DFT results

ScPOTeSe2 in P1, on the lattice of AlPOTeSe2
functional: DFT-PBEsol
wavenumber of the lowest-lying optical phonon at the Brillouin zone centre (negative if imaginary): 43.79 cm^-1

Au2B2STe2Se in C2
functional: DFT-PBEsol
orientationally averaged effective hole mass (harmonic average): 0.573 m0

BaAuCdGe2 in I-4m2
functional: DFT-PBEsol
bulk elastic modulus: 66 GPa

CaIn2Zn3 in P4/mmm
functional: DFT-HSE06
remark: doubtful
density of electronic states g(E) within roughly 0.4 eV on either side of the Fermi level: 0.316 states/eV per atom

ordered YAl0.5In0.5O3 in Cm, ε_biax = -1% in the (100) plane
functional: DFT-r2SCAN
mean atomic volume: 12.6 Å³ per atom

black phosphorus (P), -0.75% strain applied along the [100] axis
functional: HSE06+D3(BJ)
mean atomic volume: 17.5 Å³ per atom
observed: unstrained P (Cmce): volume = 19.03 Å³/atom (293 K, diffraction)

BeZn3S4 in R3m, +0.8% strain applied along the [1-100] axis
functional: DFT-PBEsol
remark: without LO-TO splitting
maximum zone-center phonon frequency (no LO-TO splitting): 591 cm^-1

wolframite-type nickel tungstate, ε_biax = +3% in the (100) plane
functional: HISS
remark: not the ground state
wavenumber of the lowest-lying optical phonon at the Brillouin zone centre (negative if imaginary): 89.34 cm^-1

BaLa2Se4 in Fd-3m
functional: DFT-r2SCAN
static k value: 12.5

AgAu2TeSe3I in Cm, +1.5% strain applied along the [001] axis
functional: DFT-PBEsol
remark: without LO-TO splitting
maximum zone-center phonon frequency (no LO-TO splitting): 213 cm^-1

Ba2ZnSbO6 in Fm-3m
functional: DFT-PBEsol
remark: without LO-TO splitting
maximum zone-center phonon frequency (no LO-TO splitting): 647 cm^-1

wurtzite-stannite Cu2CdSiSe4, +2% strain applied along the [100] axis
functional: PET-OMat-S (machine-learned potential)
elastic strain energy: 1.781 meV/atom
uniaxial tensile stress (negative in compression): 1.246 GPa

Pb2BiInS5 in Cmc21
functional: DFT-r2SCAN
formation enthalpy: -0.64 eV atom⁻¹

CsGeH3 in R3m
functional: RPA@r²SCAN
remark: doubtful: it includes the strain energy of another functional's geometry
formation enthalpy: -0.16 eV atom⁻¹

Ta2W in P4/nmm
functional: DFT-PBEsol
density of electronic states g(E) within roughly 0.2 eV on either side of the Fermi level: 0.836 states/eV per atom

Zr3NbO8 in P-43m
functional: PBEsol+DMFT
largest lasting magnetic moment of any d shell in the paramagnetic regime: 0.892 μ_B
maximum instantaneous local moment of a d shell: 1.485 μ_B

V3S2 in I4/mmm, under 6 GPa pressure
functional: HSE06+D3(BJ)
density of electronic states g(E) within roughly 0.2 eV on either side of the Fermi level: 0.332 states/eV per atom

ordered SrSe0.5Te0.5 in R-3m
functional: MACE-MPA-0+D3(BJ) (machine-learned potential)
mean atomic volume: 33.0 Å³ per atom

fluorite-type PtSn2
functional: DFT-PBEsol
wavenumber of the lowest-lying optical phonon at the Brillouin zone centre (negative if imaginary): 130.2 cm^-1

InAlP2 in I-42d, +3% biaxial strain in the (001) plane, other dimensions held
functional: MS-PBEl
elastic strain energy: 19.59 meV/atom
average in-plane stress (tensile positive): 4.458 GPa

V2PdCu in P4/mmm
functional: vdW-DF-cx
calculated band-gap energy: 0.00 eV

Na2PbCdCl6 in R3, +0.5% strain applied along the [1-100] axis
functional: DFT-HSE06
calculated minimum vertical band gap: 4.810 eV

15R-silicon carbide, +1.6% [11-20] uniaxial strain, lateral dimensions fixed
functional: r²SCAN+rVV10
calculated minimum vertical band gap: 3.629 eV
observed: unstrained SiC (3C, F-43m): smallest direct gap = 6.0 eV (298 K)

Zr2SSe3 in C2/m
functional: rVV10
average distance from the Zr site to its 6 nearest neighbors: 2.690 Å

ordered MgSe0.25Te0.75 in I-42m, ε_biax = -1.6% in the (001) plane
functional: rMGGAC
calculated band-gap energy: 3.54 eV

SnHgSeTe in Pmc21
functional: rVV10
remark: doubtful
average distance from the Hg site to its 3 nearest neighbors: 2.961 Å

HgZn3S3Se in R3m
functional: PET-OMat-S+D3(BJ) (machine-learned potential)
G_VRH: 25.53 GPa
Young's modulus E in the Hill approximation: 67.93 GPa
C11: 108.2 GPa
C12: 50.75 GPa
C13: 41.55 GPa
C33: 116.8 GPa

CaSnAs2 in I-42d
functional: r²SCAN+D3(BJ)-ATM
formation enthalpy: -0.62 eV atom⁻¹

ordered Sc0.6Ga0.2Al0.2N in R3m
functional: DFT-r2SCAN
remark: without LO-TO splitting
maximum zone-center phonon frequency (no LO-TO splitting): 780 cm^-1

ordered GaP0.25As0.25Sb0.5 in Pmm2
functional: r²SCAN+D3(BJ)
calculated band-gap energy: 0.70 eV

marcasite-type iron diselenide in Pnnm, under 8 GPa pressure
functional: DFT (LDA)
mean atomic volume: 14.8 Å³ per atom
observed: FeSe2 (Pnnm) at ambient pressure: volume = 16.52 Å³/atom (198 K, diffraction)

Y2HfIn2 in Immm
functional: DFT (LDA)
density of electronic states g(E) within roughly 0.2 eV on either side of the Fermi level: 1.111 states/eV per atom